{"compound": "Sr2PtAuZn2Si4", "space_group": "C222", "method": "GGA-PBEsol", "calculated Eg [eV]": 0.00}
{"compound": "tetragonal Ta4CrRu3N4", "space_group": "I4mm, no. 107", "method": "mBEEF", "volume [Å^3/atom]": 11.5}
{"compound": "HfZr2PbO8", "space_group": "I-42m", "system": "at 2.5 GPa", "method": "HSE", "calculated direct gap Eg,dir [eV]": 3.692}
{"compound": "monoclinic GaAl5Sb5As", "space_group": "Cm, no. 8", "method": "GGA-PBEsol", "volume [Å^3/atom]": 27.9}
{"compound": "Cd2MnI2Cl4", "space_group": "C2/m", "method": "r2SCAN+rVV10", "maximum phonon frequency at Γ (simulation cell) [cm^-1]": 225.7, "highest spin magnetic moment among all atomic sites [μB]": 4.554, "enthalpy of mixing ΔH_mix from the P-31m end members Cd2MnI6 and Cd2MnCl6 [meV/atom]": 8.701}
{"compound": "AlCo2Ni", "space_group": "P4/mmm", "method": "N12", "electronic density of states near the Fermi level (within about 0.4 eV) [states/eV per atom]": 1.202, "electron spin polarization in an energy window around EF [%]": -56.43, "highest spin magnetic moment among all atomic sites [μB]": 1.230}
{"compound": "K2SnHfSe4", "space_group": "P2/m", "system": "+2.25% shear strain between [100] and [010]", "method": "GGA-PBEsol", "frequency of the lowest Γ-point optical mode (negative values denote imaginary frequencies) [cm^-1]": 55.27}
{"compound": "tetragonal Ba2Ga2AlSi", "space_group": "P-4m2, no. 115", "method": "MS0", "electronic density of states near the Fermi level (within about 0.4 eV) [states/eV per atom]": 0.330}
{"compound": "orthorhombic yttrium scandate (YScO3)", "space_group": "Imma, no. 74", "method": "HSE", "calculated Eg [eV]": 5.22, "experiment": "YScO3 (phase not stated): band gap 5.8 eV (film, co-sputtered on Ge)"}
{"compound": "trigonal SnSi2", "space_group": "P3m1, no. 156", "system": "+1.2% (0001) biaxial strain", "method": "N12", "volume [Å^3/atom]": 24.4}
{"compound": "hexagonal FeGa2Si", "space_group": "P63/mmc, no. 194", "method": "GGA-PBEsol", "remark": "without LO-TO splitting", "ω_max(Γ) [cm^-1]": 375}
{"compound": "monoclinic In2Ga5N4As3", "space_group": "Cm, no. 8", "method": "MACE-MPA-0 (machine-learned potential)", "heat of formation [eV per atom]": -0.13}
{"compound": "trigonal In5AlAs2Sb4", "space_group": "P3m1, no. 156", "method": "HISS+SOC", "volume [Å^3/atom]": 31.1}
{"compound": "trigonal Ge2Si", "space_group": "P3m1, no. 156", "system": "under biaxial strain of -2.25% in the (0001) plane, other dimensions fixed", "method": "r²SCAN", "avg. NN distance rNN [Å]": 2.375, "shortest Si–X distance (X in the first shell) [Å]": 2.369, "maximum distance from Si to its first-shell neighbors [Å]": 2.386}
{"compound": "orthorhombic Ti3MoIr2", "space_group": "Cmmm, no. 65", "system": "-0.5% (001) biaxial strain", "method": "MACE-MPA-0 (machine-learned potential)", "energy relative to the unstrained structure [meV/atom]": 0.716, "average in-plane stress (tensile positive) [GPa]": -1.518}
{"compound": "10H-silicon carbide", "space_group": "P3m1, no. 156", "method": "GGA-PBEsol", "frequency of the lowest Γ-point optical mode (negative values denote imaginary frequencies) [cm^-1]": 89.56, "ε∞ (isotropic average)": 7.187, "direction-averaged n(0)": 2.681, "Δn (ne − no)": 0.052, "experiment": "SiC (3C, F-43m): electronic permittivity 6.38 (infrared transmission); SiC (α (4H or 6H)): size of the birefringence 0.043 (single crystal, at 589 nm); SiC (α, wurtzite, P63mc): refractive index 2.65 (300 K)"}
{"compound": "tetragonal K2CsOBr", "space_group": "P4/mmm, no. 123", "method": "GGA-PBEsol", "remark": "doubtful", "lattice constant c [Å]": 5.764, "mean Cs-site bond distance (CN = 2) [Å]": 2.882}
{"compound": "tetragonal Zr5NbAu2", "space_group": "P-4m2, no. 115", "method": "BEEF-vdW", "volume [Å^3/atom]": 20.7}
{"compound": "monoclinic cadmium metastannate (CdSnO3)", "space_group": "P21/m, no. 11", "system": "[010] axis strained uniaxially by -2.25%", "method": "HSE", "calculated direct gap Eg,dir [eV]": 2.434, "experiment": "unstrained CdSnO3 (Pnma): band gap 3.0 eV (powder)"}
{"compound": "NbMnPt2", "space_group": "I4/mmm", "method": "HSE", "remark": "not the ground state", "calculated Eg [eV]": 0.00}
{"compound": "rhombohedral Ge7S2SeTe4", "space_group": "R3m, no. 160", "method": "rev-vdW-DF2", "calculated Eg [eV]": 0.24}
{"compound": "tetragonal SrCaO2", "space_group": "I41/amd, no. 141", "method": "DFT-LDA", "ε∞ (isotropic average)": 3.875, "direction-averaged n(0)": 1.968, "Δn (ne − no)": 0.001}
{"compound": "CuAsS", "space_group": "Pmn21", "method": "SevenNet-l3i5 (machine-learned potential)", "bulk modulus B0 [GPa]": 82}
{"compound": "rhombohedral HgIn4As4O", "space_group": "R3m, no. 160", "method": "SevenNet-l3i5+D3(BJ) (machine-learned potential)", "remark": "without LO-TO splitting", "ω_max(Γ) [cm^-1]": 465}
{"compound": "ZrNb2N3", "space_group": "R32", "method": "GGA-PBEsol", "calculated Eg [eV]": 0.00}
{"compound": "tetragonal NaBeP", "space_group": "P4/nmm, no. 129", "method": "r²SCAN", "ρ_calc [g/cm3]": 2.229, "avg. NN distance rNN [Å]": 2.463, "a-axis length [Å]": 3.759, "lattice constant c [Å]": 6.643, "mean P-site bond distance (CN = 4) [Å]": 2.260}
{"compound": "TiSn2S3Se3", "space_group": "P3m1", "method": "rVV10", "volume [Å^3/atom]": 24.0}
{"compound": "MgZrRuAu", "space_group": "P4mm", "method": "GGA-PBEsol", "heat of formation [eV per atom]": -0.46}
{"compound": "rhombohedral FrOsF6", "space_group": "R-3m, no. 166", "method": "r²SCAN", "frequency of the lowest Γ-point optical mode (negative values denote imaginary frequencies) [cm^-1]": -36.46}
{"compound": "tetragonal CaHfCu2", "space_group": "P4/mmm, no. 123", "method": "AM05", "volume [Å^3/atom]": 18.6}
{"compound": "rhombohedral LaIrH6", "space_group": "R-3m, no. 166", "method": "MACE-MPA-0 (machine-learned potential)", "G_Hill [GPa]": 35.16, "Hill Young's modulus EH [GPa]": 90.12, "elastic stiffness c11 [GPa]": 133.1, "elastic stiffness c12 [GPa]": 38.85, "elastic stiffness c13 [GPa]": 39.89, "elastic stiffness c33 [GPa]": 116.5}
{"compound": "trigonal Sn6SiC", "space_group": "P3m1, no. 156", "system": "-0.75% (0001) biaxial strain", "method": "PET-OMat-S (machine-learned potential)", "energy relative to the unstrained structure [meV/atom]": 0.669, "average in-plane stress (tensile positive) [GPa]": -0.498}